DFT results

SnSi2Ge3 (Cmc21) by PET-MAD-S 1.6 (machine-learned potential) -> formation energy 0.04 eV/atom
TiMo2RuN2 (Imm2), W substituting for Mo (site 2 of 2), 25% W by DFT (PBEsol) -> density of states within about 0.4 eV of the Fermi level 0.547 states/eV per atom
boron nitride (Fmm2) by DFT-LDA -> calculated smallest direct gap 4.385 eV; vs expt.: BN (hexagonal (layered), P63/mmc): smallest direct gap = 6.42 eV (film, 300 K, photocurrent excitation spectroscopy)
W2MoTeS3Se2, two-dimensional (2D) nanosheet by HSE06@PBE (remark: doubtful) -> ionization energy 5.16 eV
PbCd4S5(010) (C2/m), film thickness 7.8 Å by DFT (PBEsol) -> calculated smallest direct gap 1.119 eV
NaCl-type magnesium selenide(110), film thickness 11.7 Å by DFT (PBE) -> electron affinity 3.82 eV
zirconium disulfide (P63mc), two-dimensional (2D) nanosheet, 2L by PBE+D3(BJ) -> ionization energy 6.34 eV; vs expt.: ZrS2 (P-3m1): ionisation energy = 6.9 eV (single crystal, (001) face, photoemission threshold)
HfTiO4 (I41/amd) by DFT (PBEsol) -> density 6.714 g/cm³, mean distance to the nearest neighbour 1.845 Å, lattice constant a 6.737 Å, lattice constant c 6.330 Å, mean distance from Ti to its 4 nearest neighbours 1.796 Å; vs expt.: HfTiO4 (Pbcn): density = 7.21 g/cm³
Ga3PO7 (R3m), neutral oxygen vacancy defect (VO) (2-fold site), 33-atom supercell, referenced to the pure elements by SevenNet-l3i5 (machine-learned potential) -> formation energy 4.27 eV
Zn3CdS2Se2 (Fmm2) by DFT (PBE) -> formation energy -0.71 eV/atom
alpha-tin(001) (Fd-3m), 11.6 Å thick hydrogen-passivated film by SevenNet-0 (machine-learned potential) -> surface energy relative to the bulk and H2 molecules 0.691 J/m²
Pb3HgSeTe3(010) (Amm2), film thickness 12.1 Å by DFT (PBE) -> electron affinity 3.56 eV
Cs4BaNa7 (P-3m1) by MACE-MPA-0 (machine-learned potential) -> shear modulus (Hill average) 1.53 GPa, Young's modulus (Hill average) 3.95 GPa, highest zone-centre vibration of the computed cell 81.70 cm⁻¹, energy of mixing from CsBa2 and CsNa2 in the P63/mmc structure 15.10 meV/atom
GaAlSe3 (R3c) by DFT (PBEsol) (remark: doubtful: it includes the strain energy of another functional's geometry) -> formation energy -0.67 eV/atom
ordered Ge0.25Si0.75O2 (C2/m), neutral silicon vacancy defect (VSi) (site 1 of 2), 36-atom supercell, referenced to the pure elements by DFT (PBEsol) -> formation energy 14.48 eV
alpha-quartz silica, neutral copper interstitial defect (Cu_i), 27-atom supercell, Si-rich conditions by DFT (PBE) -> formation energy 4.47 eV
GaAl2P3 (Imm2), neutral hydrogen interstitial defect (H_i), periodic cell with 30 atoms by RPBE -> calculated widest gap near the Fermi level 1.299 eV, calculated gap between filled and empty levels 0.000 eV
ordered Hf0.5Zr0.5O2 (Pmmn), neutral zirconium-on-hafnium antisite (ZrHf), periodic cell with 48 atoms by DFT (PBE) -> mean outward shift of the defect site's first shell of neighbours 0.014 Å, largest shift of a host atom 0.016 Å
CdI2-type magnesium iodide, sulfur dopant on an iodine site (SI), on 1 of 18 sublattice sites by PBE+D3(BJ) -> net spin moment of the cell 0.998 μB, largest spin moment on one atom 0.384 μB
YAlO3 (R-3c), (11-20) surface, 7.9 Å film by DFT-LDA (remark: doubtful: it includes the strain energy of another functional's geometry) -> surface energy 1.80 J/m2
MnFeNi (I4mm) by MEAM (force field) (remark: not the ground state) -> bulk modulus 161 GPa
ordered Sc0.6In0.4N(100) (C2/m), film thickness 9.3 Å by PET-OMat-S (machine-learned potential) -> surface energy 2.12 J/m2
PdAu (P-6m2) by PET-OMat-S (machine-learned potential) -> volume 16.6 Å³/atom
TiNb2MoSi8 (C222), neutral silicon vacancy defect (VSi) (next to 1 Mo, 3 Nb, 9 Si and 1 Ti), 24-atom supercell, referenced to the pure elements by DFT (PBE) (remark: doubtful: it includes the strain energy of another functional's geometry) -> formation energy 1.77 eV
Sc2GeSiO7 (Cm) by TPSS (remark: doubtful: it includes the strain energy of another functional's geometry) -> formation energy -2.93 eV/atom
arsenic trisulfide (C2/m) by r²SCAN0 -> calculated widest gap near the Fermi level 2.197 eV, calculated gap between filled and empty levels 2.197 eV; vs expt.: As2S3 (amorphous): optical gap = 2.34 eV (optical absorption)
MgCdZnS2O (Cmc21) by PBE+D3(BJ) -> mean electron effective mass 0.19 m_e
GeSi2 (P3m1), neutral silicon vacancy defect (VSi) (site 3 of 8), 48-atom supercell, Ge-rich conditions by PET-OMat-S (machine-learned potential) -> formation energy 3.19 eV
TaNbAsP (Imm2), (100) surface, 8.4 Å film by DFT (PBE) -> work function 4.81 eV
Pt2AgCu4Al3(010) (Cm), film thickness 6.3 Å by DFT (PBE) -> mean distance to the nearest neighbour 2.510 Å, distance between the film's outermost nuclei 4.542 Å, shortest distance between two atoms 2.449 Å
CsPbI2Cl (P4/mmm) by rSCAN (remark: doubtful: it includes the strain energy of another functional's geometry) -> formation energy -1.43 eV/atom
ordered CdSe0.25Te0.75 (Cm) by r2SCAN meta-GGA -> mean distance from Cd to its 4 nearest neighbours 2.797 Å